Simulation summary

tetragonal PdNiAl4 [P4/mmm]; PET-OMat-S (machine-learned potential); modulus of rigidity (Hill average) 53.94 GPa; modulus of elasticity (Hill average) 139.0 GPa; C11 208.9 GPa; C12 24.28 GPa; C13 82.75 GPa; C33 196.9 GPa
rhombohedral LiYS2 [R-3m], at the lattice parameters of LiScS2; PBEsol; modulus of rigidity (Hill average) 47.77 GPa; modulus of elasticity (Hill average) 121.3 GPa; C11 172.1 GPa; C12 59.87 GPa; C13 52.68 GPa
trigonal Pt2GaAl2 [P3m1]; MACE-MPA-0 (machine-learned potential); modulus of rigidity (Hill average) 60.41 GPa; modulus of elasticity (Hill average) 160.3 GPa; C11 222.8 GPa; C12 104.0 GPa; C13 120.8 GPa; C33 259.6 GPa
wurtzite InN; PBEsol; modulus of rigidity (Hill average) 53.78 GPa; modulus of elasticity (Hill average) 142.5 GPa; C11 214.6 GPa; C12 107.3 GPa; C13 88.98 GPa; C33 222.3 GPa; vs experiment: C12 = 104 GPa (298 K); InN (P63mc): C11 = 225 GPa (film, grazing-incidence inelastic x-ray scattering), C13 = 108 GPa (film, grazing-incidence inelastic x-ray scattering), C33 = 265 GPa (film, grazing-incidence inelastic x-ray scattering)
O'3-NaNiO2 [C2/m]; PET-OMat-S (machine-learned potential); modulus of rigidity (Hill average) 68.75 GPa; modulus of elasticity (Hill average) 167.2 GPa; polycrystalline Poisson's ratio ν (Hill average) 0.216; longitudinal sound velocity v_l (polycrystalline) 6.416 km s⁻¹; polycrystalline shear wave velocity 3.860 km s⁻¹; Debye temperature from elastic constants 585.5 K
antiperovskite ZnCNi3; MACE-MPA-0 (machine-learned potential); modulus of rigidity (Hill average) 69.48 GPa; modulus of elasticity (Hill average) 184.8 GPa; C11 324.8 GPa; C12 109.7 GPa; C44 51.49 GPa; polycrystalline Poisson's ratio ν (Hill average) 0.330
trigonal Fe2Co5Pt3 [P3m1]; EAM (force field); modulus of rigidity (Hill average) 55.24 GPa; modulus of elasticity (Hill average) 151.1 GPa; C11 255.9 GPa; C12 170.7 GPa; C13 139.0 GPa; C33 302.0 GPa
rhombohedral ordered MgSi0.5Ge0.5O3 [R3]; PET-OMat-S (machine-learned potential); modulus of rigidity (Hill average) 103.5 GPa; modulus of elasticity (Hill average) 259.4 GPa; C11 371.8 GPa; C12 131.6 GPa; C13 72.41 GPa; C33 299.4 GPa
hexagonal Na6SbBi [P-6m2]; PBE+D3(BJ); modulus of rigidity (Hill average) 13.72 GPa; modulus of elasticity (Hill average) 33.77 GPa; C11 45.85 GPa; C12 14.34 GPa; C13 3.89 GPa
rhombohedral AlBO3 [R-3c], at the lattice parameters of GaBO3; PBEsol; modulus of rigidity (Hill average) 110.7 GPa; modulus of elasticity (Hill average) 266.5 GPa; C11 377.9 GPa; C12 105.7 GPa; C13 42.52 GPa
zinc blende AgBr; PET-OMAD-S (machine-learned potential); modulus of rigidity (Hill average) 4.20 GPa; modulus of elasticity (Hill average) 12.12 GPa; relative energy (rocksalt phase = 0) 11.52 meV/atom; polycrystalline Poisson's ratio ν (Hill average) 0.443; longitudinal sound velocity v_l (polycrystalline) 2.755 km s⁻¹; polycrystalline shear wave velocity 0.883 km s⁻¹; vs experiment: AgBr (Fm-3m): Young's modulus = 25.3 GPa, longitudinal speed of sound = 2.9 km/s; AgBr (rock salt, Fm-3m): Poisson's ratio = 0.399 (single crystal, 300 K, Hill average of measured single-crystal constants, ultrasonic pulse); AgBr (rocksalt, Fm-3m): shear modulus = 9 GPa
rock-salt SnSe [Fm-3m]; r2SCAN; modulus of rigidity (Hill average) 31.90 GPa; modulus of elasticity (Hill average) 79.93 GPa; C11 137.1 GPa; C12 12.35 GPa; C44 19.65 GPa; polycrystalline Poisson's ratio ν (Hill average) 0.253; vs experiment: SnSe (Pnma): Young's modulus = 26.4 GPa (ultrasonic pulse echo), Poisson's ratio = 0.37 (ultrasonic pulse echo); SnSe (α, Pnma): shear modulus = 16 GPa
anatase HfO2; PBE; modulus of rigidity (Hill average) 50.18 GPa; modulus of elasticity (Hill average) 138.1 GPa; total energy with respect to the P21/c structure -6.51 meV/atom; polycrystalline Poisson's ratio ν (Hill average) 0.376; longitudinal sound velocity v_l (polycrystalline) 5.530 km s⁻¹; vs experiment: HfO2 (P21/c): shear modulus = 109.2 GPa (powder, sonic resonance at room temperature); HfO2 (monoclinic, P21/c): Young's modulus = 240 GPa (298 K); HfO2 (phase not stated): Poisson's ratio = 0.2
W2IrAg [Pmm2]; MACE-MPA-0 (machine-learned potential); modulus of rigidity (Hill average) 82.74 GPa; modulus of elasticity (Hill average) 225.6 GPa; polycrystalline Poisson's ratio ν (Hill average) 0.363; longitudinal sound velocity v_l (polycrystalline) 4.659 km s⁻¹; polycrystalline shear wave velocity 2.157 km s⁻¹; Debye temperature from elastic constants 289.6 K
hexagonal Ni7Si4 [P-6m2]; MACE-MPA-0 (machine-learned potential); modulus of rigidity (Hill average) 60.67 GPa; modulus of elasticity (Hill average) 163.6 GPa; C11 298.5 GPa; C12 197.8 GPa; C13 89.24 GPa; C33 287.7 GPa
tetragonal GeZrO4 [P4/nbm]; MACE-MPA-0 (machine-learned potential); modulus of rigidity (Hill average) 70.96 GPa; modulus of elasticity (Hill average) 192.1 GPa; polycrystalline Poisson's ratio ν (Hill average) 0.354; longitudinal sound velocity v_l (polycrystalline) 7.309 km s⁻¹; polycrystalline shear wave velocity 3.476 km s⁻¹; Debye temperature from elastic constants 527.7 K
tetragonal CdMnTe2 [P4/mmm]; SevenNet-l3i5 (machine-learned potential) (remark: not the ground state); modulus of rigidity (Hill average) 22.19 GPa; modulus of elasticity (Hill average) 58.08 GPa; total energy with respect to the R3m structure 122.8 meV/atom; polycrystalline Poisson's ratio ν (Hill average) 0.309; longitudinal sound velocity v_l (polycrystalline) 3.507 km s⁻¹; polycrystalline shear wave velocity 1.845 km s⁻¹
GaBN2 [P-6m2]; rev-vdW-DF2; modulus of rigidity (Hill average) 30.74 GPa; modulus of elasticity (Hill average) 83.84 GPa; C11 414.6 GPa; C12 352.2 GPa; C13 10.34 GPa
hexagonal ordered VSe0.5S0.5 [P-6m2]; MACE-MPA-0 (machine-learned potential) (remark: not the ground state; doubtful: it relaxed to a cell whose proportions differ from the given one's by over 8%); modulus of rigidity (Hill average) 61.89 GPa; modulus of elasticity (Hill average) 149.4 GPa; C11 119.8 GPa; C12 34.97 GPa; C13 77.34 GPa; C33 214.3 GPa
Sn3N4 [P31c]; PBE; modulus of rigidity (Hill average) 44.20 GPa; modulus of elasticity (Hill average) 117.0 GPa; C11 171.5 GPa; C12 83.00 GPa; C13 76.69 GPa; vs experiment: Sn3N4 (γ, spinel, Fd-3m): shear modulus = 64 GPa (nanoindentation)
orthorhombic Ag6AlSb [Pmm2]; MACE-MPA-0 (machine-learned potential); modulus of rigidity (Hill average) 18.13 GPa; modulus of elasticity (Hill average) 50.29 GPa; polycrystalline Poisson's ratio ν (Hill average) 0.387; longitudinal sound velocity v_l (polycrystalline) 3.332 km s⁻¹; polycrystalline shear wave velocity 1.431 km s⁻¹; Debye temperature from elastic constants 181.5 K
MnPt2Ni9 [P4/mmm]; PET-OMat-S (machine-learned potential); modulus of rigidity (Hill average) 86.47 GPa; modulus of elasticity (Hill average) 225.4 GPa; C11 263.4 GPa; C12 157.5 GPa; C13 154.4 GPa; C33 260.4 GPa
trigonal ordered Mg0.25Cd0.75O [P3m1]; MACE-MPA-0 (machine-learned potential); modulus of rigidity (Hill average) 22.32 GPa; modulus of elasticity (Hill average) 61.92 GPa; C11 115.3 GPa; C12 69.77 GPa; C13 78.38 GPa; C33 147.1 GPa
LiLa2ZnIn2 [P-6m2]; PET-OMat-S (machine-learned potential); modulus of rigidity (Hill average) 15.74 GPa; modulus of elasticity (Hill average) 41.72 GPa; C11 78.23 GPa; C12 29.00 GPa; C13 35.83 GPa; C33 35.74 GPa